When CuAuBi$_{3}$ intermetallic (P2$_{1}$/m) is calculated with HISS, the volume is 25.5 Å³/atom. We ran PBEsol on In4AlBi4Sb (P1) and found that its volume is 36.0 Å³/atom. When sodium scandium fluoride (Na$_{2}$ScF$_{5}$) (Immm) (at a pressure of 6 GPa) is calculated with HSE06, the volume is 13.2 Å³/atom. We ran HSEsol on CuGePTe (R3m) and found that its volume is 22.4 Å³/atom. When In2STe2 (I41md) is calculated with HSE06, the volume is 41.3 Å³/atom. When europium carbide (EuC$_{2}$) (I4/mmm) (+3% biaxial strain parallel to (001)) is calculated with PET-OMat-S (machine-learned potential), the volume is 17.6 Å³/atom. Experiment gives unstrained EuC2 (C2/c) a volume of 18.70 Å³/atom (298 K, diffraction). When Zr4Au3In (P4/mmm) is calculated with PBEsol, the volume is 19.4 Å³/atom. When RbKAs$_{2}$F$_{8}$ (C2) is calculated with PBEsol, the volume is 18.1 Å³/atom. When ordered K0.25Rb0.75ClF (Amm2, orthorhombic) is calculated with r²SCAN, the volume is 24.1 Å³/atom. When tin rhenium molybdenum sulfide (Sn$_{2}$ReMoS$_{8}$) (P3m1) is calculated with r2SCAN+rVV10, the volume is 20.3 Å³/atom. When TiVGaAl intermetallic (Pmmm) is calculated with rMS-RPBEl, the volume is 15.0 Å³/atom. We ran PBEsol on InAl3AsPSb2 (Cm) and found that its volume is 26.3 Å³/atom. We ran PBEsol on YPtAl intermetallic (P$\bar{6}$2m) and found that its volume is 19.2 Å³/atom. When Ti3Ga5 (Pmmm) is calculated with HSE12, the volume is 15.4 Å³/atom. We ran SevenNet-l3i5 (machine-learned potential) on SrRh$_{2}$B$_{2}$N (I4/mmm) (at a pressure of 2.5 GPa) and found that its volume is 12.9 Å³/atom. We ran HSE06 on rubidium aluminum silicide (RbAlSi) (P$\bar{6}$m2) and found that its volume is 30.4 Å³/atom.